First-principles data

| crystal | space group | system | functional | remark | result | lab value |
|---|---|---|---|---|---|---|
| ordered In₀.₂₅Al₀.₇₅As | Fmmm | - | MACE-MPA-0 (machine-learned potential) | - | volume 19.8 Å³ per atom | - |
| half-Heusler TiPtGe | - | ε_[110] = +0.75%, uniaxial | PET-MAD-S 1.6 (machine-learned potential) | - | volume 17.6 Å³ per atom | - |
| Pu₄BiAs₃ | Pm3̄m | - | PBEsol | - | bulk modulus 75 GPa | - |
| Ga₂SnI₆ | R3 | - | rev-vdW-DF2 | - | volume 40.0 Å³ per atom | - |
| BaSrRhGe | R3m | -3% biaxial strain in the (0001) plane, other dimensions held | SG4 | doubtful | mean Fermi velocity 2.302 10⁵ m/s | - |
| YCl₃ | Pmmn | - | HLE17 | - | electron effective mass 1.41 electron masses | - |
| SrRuO₃ | P6₃mc | - | r2SCAN | - | volume 13.6 Å³ per atom | SrRuO3 (Pnma): volume 12.08 Å³/atom (diffraction) |
| V₆RuPd | Pm3̄ | - | LDA | - | density of states within about 0.2 eV of the Fermi level 0.900 states/eV per atom | - |
| 1T-PdSe2 | P-3m1 | -1% uniaxial strain along [1-100] | LDA | - | reflectance at 589 nm 68.61 %; refractive index at 589 nm 2.790; extinction coefficient at 589 nm 4.603; refractive index at 193 nm 1.759; extinction coefficient at 193 nm 1.091 | - |
| V₂CuAl₂Ga | I4/mmm | - | PBEsol | - | volume 13.5 Å³ per atom | - |
| Mg₄Ni₃In | P4/mmm | - | PET-OMat-S (machine-learned potential) | - | formation energy -0.11 eV per atom | - |
| 1T-VSe₂ | - | - | rVV10 | - | lattice constant a 3.415 Å; lattice constant c 6.179 Å; density 5.559 g/cm³; mean distance to the nearest neighbour 2.519 Å; shortest distance from V to its first shell of neighbours 2.519 Å; longest distance from V to its first shell of neighbours 2.519 Å | a = 3.358, c = 6.101 Å (1T polytype, 300 K, powder X-ray diffraction) |
| Mg2Y2Rh4SnSi3 | C2/m | P-1 order with 46% unlike pairs | vdW-DF2 | - | density of states within about 0.4 eV of the Fermi level 0.469 states/eV per atom | - |
| Na₂HgSnS₂Te₂ | Fmm2 | - | PBEsol | - | volume 31.9 Å³ per atom | - |
| melilite-type Ca₂MgSi₂O₇ | - | - | TM | - | volume 12.7 Å³ per atom | volume 12.82 Å³/atom (348 K, diffraction) |
| Ba2Cd4Si3GeO14 | Pm | - | r2SCAN | - | density 4.742 g/cm³; mean distance to the nearest neighbour 1.829 Å; lattice constant a 8.004 Å; lattice constant b 6.930 Å; lattice constant c 8.033 Å; β of the conventional cell 119.7 ° | - |
| NiAs-type ScTe | P63/mmc | -0.8% uniaxial strain along [11-20] | PBEsol+SOC | - | density of states within about 0.2 eV of the Fermi level 0.849 states/eV per atom | - |
| Ba₂BiBr | R3̄m | ε_biax = -3% in the (0001) plane | DD-RSH-CAM | - | computed smallest direct gap 1.548 eV | - |
| SnZnSeTe | Cc | - | r2SCAN0 | - | computed smallest direct gap 1.904 eV | - |
| ordered Mo₀.₇₅W₀.₂₅Se₃ | Cm | - | vdW-DF-cx | doubtful: it includes the strain energy of another functional's geometry | formation energy -0.05 eV per atom | - |
| CrFeNi₆ | P4/mmm | - | LDA | - | density of states within about 0.2 eV of the Fermi level 1.027 states/eV per atom; spin polarisation near the Fermi level 19.64 %; largest spin moment on one atom 2.825 μB | - |
| Nb3TiC2Ge2 | P3m1 | - | r2SCAN | - | density of states within about 0.2 eV of the Fermi level 0.465 states/eV per atom; shear modulus (Hill average) 90.29 GPa; Young's modulus (Hill average) 234.2 GPa; elastic constant C11 266.0 GPa; elastic constant C12 143.6 GPa; elastic constant C13 155.6 GPa | - |
| KTlI2 | R-3m | - | LDA | - | formation energy -1.28 eV per atom | - |
| Pb₃SnHg₂Te₆ | Cmmm | - | LDA | - | density of states within about 0.4 eV of the Fermi level 0.350 states/eV per atom | - |
| CaPtP₆ | C2/m | - | TASK | - | hole mass (harmonic mean over directions) 0.400 m_e | - |
| Ag12CuIn3 | P4/mmm | +2.4% uniaxial strain along [110], other dimensions held | PBEsol | - | density of states within about 0.4 eV of the Fermi level 0.296 states/eV per atom; uniaxial stress, positive in tension 3.671 GPa | - |
| Li₃AuF₆ | R3 | - | r2SCAN | - | volume 10.5 Å³ per atom | - |
| Pd₃Au₃In₂ | Pmmm | ε_[001] = -0.5%, uniaxial | r2SCAN | - | reflectance at 589 nm 60.24 %; refractive index at 589 nm 2.409; extinction coefficient at 589 nm 3.551; refractive index at 193 nm 1.450; extinction coefficient at 193 nm 1.754 | - |
| SbAlCl₆ | C2/m | - | rev-vdW-DF2 | - | volume 29.2 Å³ per atom | - |
| Sc3Pt2Ga | Immm | - | r2SCAN | - | longest distance from Ga to its first shell of neighbours 3.554 Å | - |
| Nb₅Zn | P4/mmm | - | PBEsol | - | density 8.590 g/cm³; mean distance to the nearest neighbour 2.716 Å; lattice constant a 2.716 Å; lattice constant c 13.89 Å; mean distance from the Nb site to its 12 nearest neighbours 2.933 Å | - |
| C₆H₅FN₂ | P1̄ | - | r2SCAN+D3(BJ) | doubtful | electron effective mass 5.38 electron masses | - |